DFT results

Sn6S2PoTe3 (C2/m); GGA-PBEsol; atomic volume: 28.8 Å3/atom
BrCN (Pmmn); r2SCAN+D3(BJ); atomic volume: 21.6 Å3/atom
bismuth niobate (Cmc21), -1.5% equibiaxial strain in (001); GGA-PBEsol; atomic volume: 13.4 Å3/atom; vs experiment: unstrained BiNbO4 (P-1): volume = 13.55 Å³/atom (diffraction)
HfSiSe (P4/nmm); r2SCAN meta-GGA; atomic volume: 18.1 Å3/atom; vs experiment: volume = 18.27 Å³/atom (diffraction)
lead metastannate (I4/mcm), -0.75% equibiaxial strain in (001); rMS-RPBEl; atomic volume: 13.7 Å3/atom; vs experiment: unstrained PbSnO3 (Fd-3m): volume = 15.39 Å³/atom (diffraction)
C14H8ClNO2 (P212121); SCAN+rVV10 (remark: doubtful: the cell isn't fully relaxed); atomic volume: 10.1 Å3/atom; vs experiment: volume = 10.99 Å³/atom (294 K, diffraction)
Ag4AlCu3 (I4/mmm); GGA-PBEsol; atomic volume: 14.4 Å3/atom
MnFe3 (Pmma); PET-OMat-S (machine-learned potential); atomic volume: 11.2 Å3/atom